| Formula | Space group | System | Method | Remark | Result | experiment |
|---|---|---|---|---|---|---|
| TaWMo | Fmm2 | +3% biaxial strain in the (001) plane | PBE | - | density of states within about 0.2 eV of the Fermi level 0.499 states/eV per atom; mean Fermi velocity 7.204 10⁵ m/s; energy relative to the unstrained cell 33.44 meV/atom; mean in-plane stress, positive in tension 10.18 GPa | - |
| SnGe | P63mc | -1.2% biaxial strain in the (11-20) plane | GFN1-xTB (tight binding) | - | energy relative to the unstrained cell 2.548 meV/atom; mean in-plane stress, positive in tension -1.234 GPa | - |
| CaCr2O4 | Pnma | - | r²SCAN | - | largest spin moment on one atom 2.890 μB | ordered moment = 2.88 μB (for Cr, 1.5 K, neutron powder diffraction) |
| orthorhombic PtNiSi<sub>2</sub> | Pmn2<sub>1</sub> | [010]–[100] shear strain: +3.38% | PBE | - | density of states within about 0.2 eV of the Fermi level 0.295 states/eV per atom; energy relative to the unstrained cell 3.876 meV/atom; shear stress 2.637 GPa | - |
| tetragonal TiO<sub>2</sub> | P4<sub>2</sub>/nmc | - | PET-MAD-S 1.6+D3(BJ) (machine-learned potential) | - | volume 10 Å³ per atom | TiO2 (P42/mnm): volume = 10.39 Å³/atom (300 K, diffraction) |
| tetragonal Fe<sub>4</sub>Pt<sub>5</sub>Ni<sub>7</sub> | P-4m2 | [100]–[001] shear strain: +3% | EAM (force field) | - | energy relative to the unstrained cell 3.033 meV/atom; shear stress 2.732 GPa | - |
| orthorhombic Sc<sub>2</sub>In<sub>3</sub>AlN<sub>6</sub> | Amm2 | -1.5% axial strain in the [010] direction | PBEsol | - | longest distance from In to its first shell of neighbours 2.479 Å; mean transverse strain 0.462 % | - |
| hexagonal TiNbSe<sub>4</sub> | P-6m2 | - | rev-vdW-DF2 | - | density of states within about 0.2 eV of the Fermi level 0.723 states/eV per atom | - |
| orthorhombic CaTaNb<sub>2</sub>O<sub>6</sub> | Amm2 | -4.5% biaxial strain parallel to (100), zero out-of-plane strain | PBEsol | - | density of states within about 0.2 eV of the Fermi level 0.418 states/eV per atom; energy relative to the unstrained cell 73.05 meV/atom; mean in-plane stress, positive in tension -22.12 GPa | - |
| WMoGe2Si2 | P4mm | - | r2SCAN+SOC | - | computed band gap 0.0 eV | - |
| cubic HfNF | F-43m | - | rSCAN | - | energy of formation -2.7 eV per atom | - |
| hexagonal NaNbS<sub>2</sub> | P6<sub>3</sub>/mmc | - | PET-OMat-S (machine-learned potential) | - | shear modulus (Hill average) 44.74 GPa; Young's modulus (Hill average) 112.8 GPa; elastic constant C11 148.6 GPa; elastic constant C12 59.84 GPa; elastic constant C13 38.01 GPa; elastic constant C33 140.0 GPa | - |
| hexagonal BN | P6<sub>3</sub>/mmc | (0001)-plane biaxial strain: +1.2% | rVV10 | - | computed smallest direct gap 3.517 eV | BN (hexagonal (layered), P63/mmc): smallest direct gap = 6.42 eV (film, 300 K, photocurrent excitation spectroscopy) |
| rhombohedral SiGe | R3m | (0001)-plane biaxial strain: +1% | PBEsol | - | computed smallest direct gap 0.367 eV | - |
| tetragonal YGaN<sub>2</sub> | P4/mmm | - | r²SCAN | - | bulk modulus 170 GPa | - |
| cubic K<sub>2</sub>AgAlCl<sub>6</sub> | Fm-3m | +1.6% biaxial strain parallel to (001), zero out-of-plane strain | PBE | doubtful | hole mass (harmonic mean over directions) 1.059 m_e | - |